Calculated properties

r2SCAN+rVV10 run on rhombohedral PtMn [R-3m] (remark: not the ground state; doubtful) finished: V/N = 13.0 A^3/atom [expt.: PtMn (P4/mmm): volume 14.66 Å³/atom (diffraction)]
DFT (r2SCAN) run on Ag [Fm-3m], -0.8% uniaxial strain along [111] finished: V/N = 17.2 A^3/atom [expt.: unstrained Ag (Fm-3m): volume 17.06 Å³/atom (diffraction)]
PET-MAD-S 1.6+D3(BJ) (machine-learned potential) run on monoclinic ScVO4 [P2/c], -2.4% [010] uniaxial strain finished: V/N = 10.0 A^3/atom [expt.: unstrained ScVO4 (I41/amd): volume 11.72 Å³/atom (diffraction)]
WC run on B2 CoGa [Pm-3m] finished: V/N = 11.6 A^3/atom [expt.: volume 11.92 Å³/atom (diffraction)]
hybrid DFT (HSE06) run on tetragonal Ba4Ca2HfO8 [I4/mmm] finished: V/N = 19.0 A^3/atom
Stillinger-Weber (force field) run on rhombohedral HgZn3Se2Te2 [R3m], -1% [1-100] uniaxial strain finished: V/N = 26.5 A^3/atom
HISS run on Cu2Al [P-3m1] finished: V/N = 12.6 A^3/atom
r2SCAN+SOC run on orthorhombic TiTa2Si6 [C222] finished: V/N = 14.2 A^3/atom
r2SCAN+SOC run on monoclinic LuScHf2Ge8 [Cm] finished: V/N = 18.4 A^3/atom
optB88-vdW run on Ta2WAl [P4/mmm] finished: V/N = 17.0 A^3/atom
r2SCAN+SOC run on B1 HfN, -0.8% [111] uniaxial strain finished: V/N = 11.5 A^3/atom [expt.: unstrained HfN (Fm-3m): volume 11.53 Å³/atom (diffraction)]
DFT (r2SCAN) run on orthorhombic NaCaClBr2 [Cmcm] finished: V/N = 27.8 A^3/atom
DFT-PBEsol run on tetragonal RbInS2 [I4/mcm] finished: V/N = 26.6 A^3/atom [expt.: RbInS2 (C2/c): volume 29.33 Å³/atom (diffraction)]
WC run on hexagonal TaWCN [P-6m2] finished: V/N = 10.6 A^3/atom
PET-MAD-S 1.6 (machine-learned potential) run on orthorhombic Zr2Ta2SiGe [Cmcm] finished: V/N = 18.4 A^3/atom
DFT (LDA) run on tetragonal LaCuOS [P4/nmm] finished: V/N = 15.8 A^3/atom [expt.: volume 17.00 Å³/atom (diffraction)]